Simulation summary

Calculations on trigonal SrPb2Te3 (space group P-3m1) (at the lattice parameters of SrSn2Te3) with PBEsol yield a compression modulus of 50 GPa. With PET-OMAD-S (machine-learned potential), we obtain for RbLa2TlSe4 (space group P-6m2) a lowest q = 0 optical phonon frequency ν_opt (minus sign if imaginary) of 33.51 cm⁻¹. With MS1, we obtain for cubic ordered Sr0.5Ca0.5Y2O4 (space group F-43m) a cell volume per atom of 16.4 Å^3/atom. Calculations on trigonal MgSb2O6 (space group P-31m) with HSE12 yield a computed VBM–CBM gap of 4.78 eV. Experimentally, MgSb2O6 (P42/mnm) has an optical gap of 4.3 eV (powder, optical).